PBE+D3(BJ) predicts that Cd4S3Se [P3m1] has a wavenumber of the lowest-lying optical phonon at the Brillouin zone centre (negative if imaginary) of 24.23 cm^-1. HSE06@PBE predicts that SnHfSiO6 [P2] has a computed direct gap Eg,dir of 5.369 eV. GGA-PBE gives MgZn5S6 [Cm] (under an applied pressure of 6 GPa) a maximum distance from Mg to its first-shell neighbors of 2.387 Å and a volumetric strain of -7.373 %. LDA predicts that GeBi2Te4 [R-3m] (-2% biaxial strain in the (0001) plane) has an average volume per atom of 30.0 A^3/atom. Experimentally, unstrained GeBi2Te4 (R-3m) has a volume of 29.61 Å³/atom (diffraction). SevenNet-0 (machine-learned potential) gives tetragonal spinel LiZnNbO4 (under biaxial strain of +1% in the (100) plane) a strain energy per atom of 1.291 meV per atom and an average in-plane normal stress (+ tensile, − compressive) of 1.770 GPa. rev-vdW-DF2 gives SnCdTe2 [P-6m2] an electronic density of states near the Fermi level (within about 0.2 eV) of 0.270 states/eV per atom. GGA-PBE predicts that rock-salt TaC (remark: without LO-TO splitting) has a highest-frequency Γ mode without LO–TO splitting of 542 cm^-1. PBE+rVV10L gives Ru4Ge3Pb [R3] a computed E_gap of 0.00 eV. GGA-PBE gives MnGa2Se4 [I-42m] a heat of formation of -0.56 eV atom⁻¹. GGA-PBEsol predicts that a 2D form of TbLaTe6 (+0.8% in-plane biaxial strain) has a vacuum work function of 5.00 eV. rev-vdW-DF2 gives Sn8S3Se3Te2 [Pm] (ε_[100] = -3%, uniaxial) a strain energy per atom of 1.982 meV per atom and a longitudinal stress in uniaxial tension (+) or compression (−) of -0.766 GPa. HSE06@PBE predicts that Zr2SnSiO8 [I-4m2] (under biaxial strain of +2% in the (001) plane) has a computed direct gap Eg,dir of 5.101 eV. r²SCAN gives TiWO5 [Amm2] an a-axis length of 3.762 Å, a lattice constant b of 3.803 Å, a c of 12.72 Å, a density ρ of 5.688 g/cm^3, an average nearest-neighbour interatomic distance of 1.883 Å and a smallest first-neighbour distance of oxygen of 1.807 Å. revTPSS gives AlB2-type TaB2 an average volume per atom of 9.1 A^3/atom. Measurements on it find a volume of 8.98 Å³/atom (diffraction). GGA-PBE predicts that hexagonal ZnS has a computed E_gap of 2.07 eV. Experimentally, it has a band gap of 3.91 eV (2H, 2 K, gap at Gamma). MACE-MPA-0 (machine-learned potential) gives Pb3HfTi2O9 [Pmm2] an average volume per atom of 13.9 A^3/atom. r²SCAN predicts that MoSiC2 [P3m1] (under biaxial strain of +2% in the (10-10) plane) has a wavenumber of the lowest-lying optical phonon at the Brillouin zone centre (negative if imaginary) of 166.5 cm^-1. revPBE gives AuPtAl4 [Cccm] (remark: doubtful: it includes the strain energy of another functional's geometry) a heat of formation of -0.42 eV atom⁻¹. rev-vdW-DF2 gives SiMo4Ge7 [Pm] an average volume per atom of 16.0 A^3/atom. GGA-PBEsol gives Cs2AgScCl6 [P-3m1] a density ρ of 3.662 g/cm^3, an average nearest-neighbour interatomic distance of 2.734 Å, an a-axis length of 7.231 Å, a c of 6.322 Å and an average distance from the Ag site to its 6 nearest neighbors of 2.689 Å. LAK gives a 2D form of PbSnO2 (+4% in-plane biaxial strain) (remark: doubtful: the cell isn't fully relaxed) a strain energy per atom of 22.01 meV per atom and an average in-plane stress σ2D (+ tensile, − compressive) of 2.525 N/m. SevenNet-0 (machine-learned potential) gives MgMoO4 [Cmcm] a Voigt–Reuss–Hill shear modulus of 33.06 GPa, a Young's modulus E in the Hill approximation of 81.76 GPa, a Voigt-Reuss-Hill Poisson ratio ν_VRH of 0.236, a speed of sound (longitudinal, polycrystalline) of 5.103 km s⁻¹, a shear sound speed (polycrystalline) of 2.998 km s⁻¹ and a ΘD (elastic) of 411.8 K. HSE predicts that Ca2TiFeO6 [P4/mmm] has a computed E_gap of 0.00 eV. PET-MAD-S 1.6 (machine-learned potential) predicts that Ba2ZrTiO6 [P4/mmm] (ε_[110] = +2%, uniaxial) has an average volume per atom of 14.0 A^3/atom. MACE-MPA-0 (machine-learned potential) predicts that HfTiSi2 [P21/m] has an average volume per atom of 16.0 A^3/atom. PBE+D3(BJ) gives Hg2ZnTe3 [C2] (remark: doubtful: it includes the strain energy of another functional's geometry) a heat of formation of -0.16 eV atom⁻¹. GGA-PBEsol predicts that BaNiF4 [Cmc21] has a maximum spin magnetic moment on a single atom of 1.683 μ_B. Experimentally, it has an ordered moment of 2 μB (for Ni, approximate; moments along b axis). PBE+D3 predicts that zinc-blende InAs (under biaxial strain of -2% in the (001) plane) (remark: without LO-TO splitting) has a highest-frequency Γ mode without LO–TO splitting of 212 cm^-1. Measurements on unstrained InAs (zinc blende, F-43m) find a highest zone-centre phonon of 218.7 cm⁻¹ (300 K, micro-Raman backscattering). GGA-PBEsol predicts that MnFe7 [Cmmm] has a heat of formation of 0.02 eV atom⁻¹. SevenNet-l3i5 (machine-learned potential) predicts that CsCl-type ScAl has a c11 of 68.22 GPa, a c12 of 77.65 GPa and a c44 of 40.48 GPa. rigid-ion Morse (force field) gives Sr2SnO4 [I4/mmm] (fixed Sr2TiO4 cell) a wavenumber of the lowest-lying optical phonon at the Brillouin zone centre (negative if imaginary) of 105.3 cm^-1. GGA-PBEsol predicts that BaSrAu10 [P6/mmm] (ε_[0001] = -1.6%, uniaxial) (remark: doubtful: the k-mesh, or the interpolation on it, may be too coarse) has a strain energy per atom of 2.790 meV per atom and a longitudinal stress in uniaxial tension (+) or compression (−) of -1.821 GPa.